Calculated properties

Task: estimate the HSE06 result for Ca₂BN₂F [Pnma].
Answer: calculated widest gap near the Fermi level 4.133 eV and calculated gap between filled and empty levels 4.133 eV

Q: What does HSE06 give for CsRbNa2S2 [P4mm]?
A: The calculated widest gap near the Fermi level is 3.372 eV and the calculated gap between filled and empty levels is 3.372 eV.

In the lab, undoped In2Ge2O7 (C2/m) shows a band gap of 4.43 eV.
Task: estimate the HSE06 result for Li substituting for In in monoclinic In₂Ge₂O₇ (site fraction 1/6) (remark: doubtful).
Answer: calculated widest gap near the Fermi level 1.738 eV

Q: What does r²SCAN give for neutral O at an interstitial site in GaIn₂Sc₃N₆ [P3̄m1] (supercell size: 36 atoms)?
A: The calculated widest gap near the Fermi level is 0.758 eV and the calculated gap between filled and empty levels is 0.758 eV.

In experiments on undoped GdBiO3 (fluorite-type cubic, Fm-3m), the band gap is 2.25 eV (powder, UV-Vis diffuse reflectance).
Task: estimate the HSE06 result for N substituting for O (site 4 of 4) in GdBiO3 [Cm] (8.33% N) (remark: doubtful).
Answer: calculated widest gap near the Fermi level 2.505 eV

Task: estimate the MGGAC result for Al₂BP₂As [P3m1].
Answer: calculated widest gap near the Fermi level 1.811 eV and calculated gap between filled and empty levels 1.811 eV

When undoped ZnAgPS4 (phase not stated) is measured, the band gap is 2.76 eV.
Task: estimate the M06-SX result for As substituting for P in ZnAgPS₄ [I4̄] (site fraction 1/5).
Answer: calculated widest gap near the Fermi level 3.228 eV and calculated gap between filled and empty levels 3.228 eV

Task: estimate the HSE06 result for Zn substituting for Cd (site 1 of 6) in Cd₆MgTe₇ [R3m] (site fraction 1/18).
Answer: calculated widest gap near the Fermi level 1.650 eV and calculated gap between filled and empty levels 1.650 eV

Task: estimate the r²SCAN result for Ga₃BP₄ [Amm2].
Answer: calculated widest gap near the Fermi level 1.111 eV and calculated gap between filled and empty levels 1.111 eV

Task: estimate the HSE06 result for La2WO6 [P21/c].
Answer: calculated widest gap near the Fermi level 4.813 eV and calculated gap between filled and empty levels 4.813 eV

Q: What does HSE06 give for a neutral O vacancy (site 4 of 4) in CaB2O4 [P1] (28-atom cell)?
A: The calculated widest gap near the Fermi level is 5.219 eV and the calculated gap between filled and empty levels is 5.219 eV.

Q: What does HSE06 give for P substituting for As (site 4 of 7) in Al₃Ga₄As₇ [Imm2] (site fraction 1/14)?
A: The calculated widest gap near the Fermi level is 1.894 eV and the calculated gap between filled and empty levels is 1.894 eV.

Task: estimate the PBEsol0 result for ZrCu₂STe₂ [P1̄].
Answer: calculated widest gap near the Fermi level 1.379 eV and calculated gap between filled and empty levels 1.379 eV

Q: What does evGW0@r2SCAN give for Zn₃BeS₄ [P4̄3m]?
A: The calculated widest gap near the Fermi level is 4.364 eV and the calculated gap between filled and empty levels is 4.364 eV.

Q: What does HSE06 give for Ga4SnSb2Te [I-42m]?
A: The calculated widest gap near the Fermi level is 0.641 eV and the calculated gap between filled and empty levels is 0.641 eV.

Q: What does LDA give for P substituting for Te in La₂TeH₄ [R3̄m] (14.3% P-doped)?
A: The calculated widest gap near the Fermi level is 1.331 eV and the calculated gap between filled and empty levels is 0.000 eV.